(11-20)-oriented wurtzite cadmium sulfide surface (No. 186), thickness t = 6.3 Å
functional: HSE06@PBE
computed direct gap Eg,dir: 2.870 eV
measured: bulk CdS (P63mc): band gap = 2.5 eV